At the rigid-ion Morse (force field) level, TiSi2O6 (C2, no. 5) shows a volume of 14.4 Å³ per atom. According to PBE, CoPdNi2 (I4/mmm, no. 139) has a volume of 12.1 Å³ per atom. At the PBEsol level, SrCaVO4 (I4mm, no. 107) shows a volume of 12.3 Å³ per atom. At the PBE+D3(BJ)-ATM+SOC level, Nb (Im-3m, no. 229) shows a volume of 17.5 Å³ per atom. Measurements on it find a volume of 17.98 Å³/atom (diffraction). According to PET-OMAD-S (machine-learned potential), monoclinic InGaO3 (C2/m) (-1% uniaxial strain along [010]) has a volume of 12.3 Å³ per atom. Measurements on unstrained InGaO3 (P63/mmc) find a volume of 11.42 Å³/atom (diffraction). At the PET-MAD-S 1.6 (machine-learned potential) level, ordered Sn0.25Si0.75 (P-4m2, no. 115) shows a volume of 23.5 Å³ per atom. At the PBEsol level, TiBiFe2O6 (R3) (remark: not the ground state) shows a volume of 11.5 Å³ per atom. According to PBE, PtGe3SeSTe2 (Pm, no. 6) has a volume of 23.2 Å³ per atom. According to rigid-ion Morse (force field), ordered Ge0.5Si0.5O2 (P21/c, no. 14) has a volume of 8.9 Å³ per atom. According to PET-MAD-S 1.6+D3(BJ) (machine-learned potential), PAsO4 (Pnma, no. 62) has a volume of 12.4 Å³ per atom. In experiments on PAsO4 (Pnma), the volume is 12.71 Å³/atom (diffraction). At the revPBE level, rock-salt TaC (Fm-3m, no. 225) shows a volume of 11.3 Å³ per atom. In the lab, it shows a volume of 11.04 Å³/atom (diffraction). According to CHGNet 0.3.0 (machine-learned potential), MnFe4B2P (I4/mcm, no. 140) has a volume of 9.6 Å³ per atom. According to PBEsol, NbN (I41md, no. 109) has a volume of 10.7 Å³ per atom. In the lab, NbN (Fm-3m) shows a volume of 10.47 Å³/atom (diffraction). According to PBEsol, Zr2GeSiO8 (I-4, no. 82) has a volume of 10.1 Å³ per atom. According to PET-OMat-S (machine-learned potential), NiInSn (Cm) has a volume of 20.2 Å³ per atom. At the LDA level, trigonal Te (P3221, no. 154) (P = 1 GPa) shows a volume of 31.3 Å³ per atom. Measurements on Te (P3221) at ambient pressure find a volume of 33.77 Å³/atom (diffraction).